Within GFN1-xTB (tight binding), GeSi3 (P21/m) (at 3 GPa) (remark: without LO-TO splitting) is found to have a highest phonon wavenumber at q = 0 (without LO–TO splitting) of 472 cm⁻¹. As measured, Si0.75Ge0.25 (diamond-type random alloy, Fd-3m) has a highest zone-centre phonon of 502 cm⁻¹ (film, 300 K, Raman scattering).

AsI3 (P-31m) was studied in PBE+D3(BJ) (remark: without LO-TO splitting), where its highest phonon wavenumber at q = 0 (without LO–TO splitting) equals 199 cm⁻¹. In the lab, AsI3 (R-3) shows a highest zone-centre phonon of 216 cm⁻¹ (solid-state vibrational spectra).

2H-gallium arsenide was studied in r2SCAN (remark: without LO-TO splitting), where its highest phonon wavenumber at q = 0 (without LO–TO splitting) equals 266 cm⁻¹. Experimentally, GaAs (P63mc) has a highest zone-centre phonon of 267 cm⁻¹ (nanostructure, Raman scattering at room temperature).

Within MACE-MPA-0 (machine-learned potential), rhombohedral CaMgOS (R3m) (remark: without LO-TO splitting) is found to have a highest phonon wavenumber at q = 0 (without LO–TO splitting) of 363 cm⁻¹.

monoclinic GaAl5P3Sb3 (Cm) was studied in PET-OMat-S (machine-learned potential) (remark: without LO-TO splitting), where its highest phonon wavenumber at q = 0 (without LO–TO splitting) equals 406 cm⁻¹.

Ge2SSe (P4/mmm) was studied in optB88-vdW (remark: without LO-TO splitting), where its highest phonon wavenumber at q = 0 (without LO–TO splitting) equals 119 cm⁻¹.

Within LDA, monoclinic CoCdSb2S2 (Pm) (remark: without LO-TO splitting) is found to have a highest phonon wavenumber at q = 0 (without LO–TO splitting) of 307 cm⁻¹.

K2NiCl4 (P4/mmm) was studied in PBEsol (remark: without LO-TO splitting), where its highest phonon wavenumber at q = 0 (without LO–TO splitting) equals 371 cm⁻¹.

Within PET-OMat-S (machine-learned potential), orthorhombic Nb2WMoO8 (Cmm2) (remark: doubtful: it relaxed to a cell whose proportions differ from the given one's by over 8%; without LO-TO splitting) is found to have a highest phonon wavenumber at q = 0 (without LO–TO splitting) of 759 cm⁻¹.

hexagonal sodium antimonide (under biaxial strain of -1.5% in the (0001) plane) was studied in WC (remark: without LO-TO splitting), where its highest phonon wavenumber at q = 0 (without LO–TO splitting) equals 212 cm⁻¹.

cubic Ag3Mo (Fm-3m) was studied in r2SCAN (remark: not the ground state; doubtful: the cell isn't fully relaxed; without LO-TO splitting), where its highest phonon wavenumber at q = 0 (without LO–TO splitting) equals 149 cm⁻¹.

Within PBEsol, cubic zirconium carbide (at 10 GPa) (remark: without LO-TO splitting) is found to have a highest phonon wavenumber at q = 0 (without LO–TO splitting) of 476 cm⁻¹. Experiment gives ZrC (Fm-3m) at ambient pressure a zone-centre TO phonon of 13 THz (zone-centre optical mode, TO and LO not distinguished).

trigonal AlBNP (P3m1) (lattice parameters set to GaBNP values) was studied in PBEsol (remark: without LO-TO splitting), where its highest phonon wavenumber at q = 0 (without LO–TO splitting) equals 831 cm⁻¹.

Within SevenNet-l3i5 (machine-learned potential), TiMo (Cmmm) (-2.4% uniaxial strain along [010]) (remark: without LO-TO splitting) is found to have a highest phonon wavenumber at q = 0 (without LO–TO splitting) of 226 cm⁻¹.

monoclinic TaSbO5 (Pm) ([010] axis strained uniaxially by +1.2%) was studied in PBE (remark: without LO-TO splitting), where its highest phonon wavenumber at q = 0 (without LO–TO splitting) equals 859 cm⁻¹.

monoclinic PbSi4Ge5 (Cm) was studied in PET-OMat-S (machine-learned potential) (remark: without LO-TO splitting), where its highest phonon wavenumber at q = 0 (without LO–TO splitting) equals 445 cm⁻¹.

Within PBEsol, tetragonal TiO2 (titanium dioxide) (P4_2/nmc) (lattice parameters set to HfO2 values) (remark: without LO-TO splitting) is found to have a highest phonon wavenumber at q = 0 (without LO–TO splitting) of 577 cm⁻¹. When unstrained TiO2 (rutile, P42/mnm) is measured, the highest zone-centre phonon is 826 cm⁻¹ (Raman-active B2g mode).

Within PET-OMAD-S (machine-learned potential), RhCu3 (Cmmm) (+1.5% biaxial strain in the (001) plane, other dimensions held) (remark: without LO-TO splitting) is found to have a highest phonon wavenumber at q = 0 (without LO–TO splitting) of 254 cm⁻¹.

Within Stillinger-Weber (force field), trigonal HgZn5S5Te (P3m1) (remark: without LO-TO splitting) is found to have a highest phonon wavenumber at q = 0 (without LO–TO splitting) of 463 cm⁻¹.

Within PBEsol, rhombohedral InGaS3 (R3c) (under biaxial strain of +3% in the (0001) plane) (remark: without LO-TO splitting) is found to have a highest phonon wavenumber at q = 0 (without LO–TO splitting) of 327 cm⁻¹.

Within PBEsol, cubic LaLuAl2O6 (Fm-3m) (remark: without LO-TO splitting) is found to have a highest phonon wavenumber at q = 0 (without LO–TO splitting) of 833 cm⁻¹.

Within PBE, tetragonal Pb2ZrTiO6 (PZT 50/50) (P4mm) (remark: without LO-TO splitting) is found to have a highest phonon wavenumber at q = 0 (without LO–TO splitting) of 741 cm⁻¹.

Within EAM (force field), hexagonal close-packed platinum (under biaxial strain of +3% in the (0001) plane) (remark: without LO-TO splitting) is found to have a highest phonon wavenumber at q = 0 (without LO–TO splitting) of 142 cm⁻¹.

orthorhombic SiWO4 (Cmmm) was studied in SevenNet-0 (machine-learned potential) (remark: without LO-TO splitting), where its highest phonon wavenumber at q = 0 (without LO–TO splitting) equals 846 cm⁻¹.